Calculated properties

[PBE] monoclinic FeBaSi (space group P2₁/c, #14): cell volume per atom = 25.5 Å3/atom
[PET-OMat-S (machine-learned potential)] trigonal Bi₂LaLi₃ (space group P3̄m1, #164), +1% (0001) biaxial strain: cell volume per atom = 25.1 Å3/atom [expt.: unstrained Bi2LaLi3 (P-3m1): volume 24.06 Å³/atom (200 K, diffraction)]